How well do first-principles methods describe RbAsO2 (Pbcm)?

### Volume
| source | value | notes |
|---|---|---|
| GGA-PBEsol | 19.73 Å³/atom | calculated |
| r²SCAN | 19.89 Å³/atom | calculated |
| MACE-MPA-0+D3(BJ) (machine-learned potential) | 19.64 Å³/atom | calculated |
| GGA-PBE | 21.68 Å³/atom | calculated |
| r²SCAN+rVV10 | 19.03 Å³/atom | calculated |
| PBE+D3(BJ) | 19.56 Å³/atom | calculated |
| expt. | 19.13 Å³/atom | diffraction |